Calculated properties

We ran DD-r2SCANH with spin-orbit coupling on SnZnNa₂O₄ [P2/m] and found that its theoretical energy gap is 4.86 eV.

When rubidium fluosilicate [Fm3̄m] is calculated with HSE06, the theoretical energy gap is 9.80 eV.

When monoclinic Ag2Mo2O7 [P21/c] is calculated with HSE06, the theoretical energy gap is 3.20 eV. When Ag2Mo2O7 (P-1) is measured, the band gap is 2.63 eV (diffuse reflectance).

We ran HSE06 on TlSnCl3 [R3c] and found that its theoretical energy gap is 2.68 eV.